First-principles data

ordered LiIn0.5Al0.5 (Fm-3m, No. 225) was studied in PET-MAD-S 1.6 (machine-learned potential), where its lowest optical phonon at the zone centre (negative if imaginary) equals 132.1 cm⁻¹. Within SCAN, OsMnTi2 (Fm-3m, No. 225) is found to have a magnetic moment of 0.13 μB per atom. Within GFN1-xTB (tight binding), TiSi3C4 (P3m1, No. 156) is found to have an elastic constant C13 of 100.3 GPa, an elastic constant C33 of 326.7 GPa and an elastic constant C44 of 60.34 GPa. Within PET-OMat-S (machine-learned potential), ZrTaNbN3 (Imm2) (+1% uniaxial strain along [100], other dimensions held) is found to have an energy relative to the unstrained cell of 1.487 meV/atom and a uniaxial stress, positive in tension of 4.078 GPa. Within r2SCAN, GaTaSe4 (P2/m) (+3% uniaxial strain along [001]) is found to have a calculated band gap of 0.00 eV. Mn2MgS4 (Fd-3m, No. 227) (-3% uniaxial strain along [110]) was studied in LDA, where its density of states within about 0.4 eV of the Fermi level equals 0.655 states/eV per atom, its spin polarisation near the Fermi level equals -86.95 %, its largest spin moment on one atom equals 1.946 μB, its energy relative to the unstrained cell equals 3.882 meV/atom and its uniaxial stress, positive in tension equals -2.485 GPa. An isolated sheet of ordered W0.5Mo0.5S2 (-2% biaxial strain in its plane) was studied in Stillinger-Weber (force field) (remark: without LO-TO splitting), where its highest zone-center phonon equals 498 cm⁻¹. Sn2InAg (P-6m2, No. 187) was studied in LDA (remark: doubtful), where its density of states within about 0.2 eV of the Fermi level equals 0.446 states/eV per atom. Within PBEsol, Nb2Ti6Si7Ge (Pmmm) (at 6 GPa) is found to have a density of states within about 0.4 eV of the Fermi level of 0.570 states/eV per atom. ordered Ta0.25Nb0.75N (R-3m, No. 166) (at 2.5 GPa) was studied in PET-MAD-S 1.6 (machine-learned potential), where its volume equals 10.7 Å³ per atom. zinc-blende ZnSe (+2.4% uniaxial strain along [110], other dimensions held) was studied in PBE, where its calculated smallest direct gap equals 1.030 eV. In experiments on unstrained ZnSe (F-43m), the band gap is 2.7 eV (bulk). CuBeCl4 (P-4m2) was studied in PBE+D3(BJ), where its density of states within about 0.2 eV of the Fermi level equals 0.586 states/eV per atom, its spin polarisation near the Fermi level equals -9.69 % and its largest spin moment on one atom equals 0.221 μB. TaVO5 (Cm) was studied in PBE, where its volume equals 13.4 Å³ per atom. As measured, TaVO5 (Pnma) has a volume of 16.19 Å³/atom (diffraction). Cu3TeS3Cl (R3m, No. 160) (+1% biaxial strain in the (0001) plane) was studied in PBEsol (remark: doubtful), where its hole mass (harmonic mean over directions) equals 0.843 m_e. h-RuZrP was studied in PBEsol, where its formation energy equals -1.20 eV per atom. Within B3LYP, anatase-type ZrO2 (+2% biaxial strain in the (001) plane, other dimensions held) is found to have a calculated smallest direct gap of 5.898 eV. In the lab, unstrained ZrO2 (monoclinic, P21/c) shows a smallest direct gap of 5.3 eV (electron energy loss spectroscopy). Within PBEsol, Sn2Si3CGe4 (R3m, No. 160) is found to have a lattice constant a of 3.917 Å, a lattice constant c of 48.90 Å, a density of 4.785 g/cm³ and a mean distance to the nearest neighbour of 2.370 Å. Within PBE0@PBE, Ga5InN6 (Cm, No. 8) is found to have a calculated band gap of 3.10 eV. Within revPBE, AlRu2Nb (P4/mmm, No. 123) is found to have a lowest optical phonon at the zone centre (negative if imaginary) of 154.8 cm⁻¹. An isolated sheet of BiSb3S6 was studied in LDA, where its calculated smallest direct gap equals 1.029 eV. ZrHfGe2O8 (I-4, No. 82) was studied in PBE, where its lattice constant a equals 4.901 Å, its lattice constant c equals 10.64 Å, its density equals 7.054 g/cm³, its mean distance to the nearest neighbour equals 1.853 Å, its shortest distance from O to its first shell of neighbours equals 1.795 Å and its longest distance from O to its first shell of neighbours equals 1.795 Å. Ru3ZrSi2Ge2 (Pm, No. 6) was studied in PBE, where its density of states within about 0.2 eV of the Fermi level equals 0.468 states/eV per atom. Within PBE, ordered Cd0.5Zn0.5Te (R3m, No. 160) is found to have a volume of 32.5 Å³ per atom. Within PBEsol, ordered Cd0.5Zn0.5O (R3m, No. 160) (+1% biaxial strain in the (0001) plane) is found to have a lattice constant a of 3.388 Å, a lattice constant c of 16.81 Å, a density of 6.254 g/cm³, a mean distance to the nearest neighbour of 2.018 Å, a shortest distance from Cd to its first shell of neighbours of 2.156 Å and a longest distance from Cd to its first shell of neighbours of 2.187 Å. Within PBE, AlPt2Co (P3m1, No. 156) (at 10 GPa) is found to have a magnetic moment of 0.31 μB per atom. Within PBEsol, LiCrO2 (C2/m) is found to have a calculated band gap of 1.19 eV. Al4Cu (Ccce, No. 68) was studied in PET-OMat-S (machine-learned potential), where its formation energy equals 0.01 eV per atom. TiTaC2 (R-3m) was studied in PBEsol, where its formation energy equals -0.86 eV per atom. Within PBE, ZnPbSe2 (I4/mcm, No. 140) is found to have a volume of 24.2 Å³ per atom. Within PET-OMat-S (machine-learned potential), CsInCl4 (P42/nmc) (-2.25% biaxial strain in the (001) plane) is found to have a volume of 40.1 Å³ per atom. PtHfS4 (P2/m, No. 10) (+0.75% biaxial strain in the (100) plane) was studied in SevenNet-0+D3(BJ) (machine-learned potential), where its volume equals 19.0 Å³ per atom. Within WC, NaCl-type LuN (-0.8% biaxial strain in the (001) plane) is found to have a calculated band gap of 0.00 eV. When unstrained LuN (rock-salt, Fm-3m) is measured, the band gap is 1.6 eV.